DFT results

At the PET-OMat-S+D3(BJ) (machine-learned potential) level, monoclinic scandium aluminum nitride (ScAl$_{5}$N$_{6}$) in C2/m, no. 12 shows a volume of 8.7 Å³/atom. At the PET-OMat-S (machine-learned potential) level, orthorhombic Ag-Zn-Ga compound Ag$_{3}$Zn$_{3}$Ga$_{2}$ in Pmm2, no. 25 shows a volume of 16.6 Å³/atom. According to SevenNet-0+D3(BJ) (machine-learned potential), orthorhombic ordered Na$_{0.25}$Li$_{0.75}$H in Pmmm, no. 47 (+1.5% (100) biaxial strain) has a volume of 8.8 Å³/atom. According to LDA, epsilon-FeSi-type NiSi has a volume of 10.9 Å³/atom. In the lab, NiSi (Pnma) shows a volume of 12.09 Å³/atom (diffraction).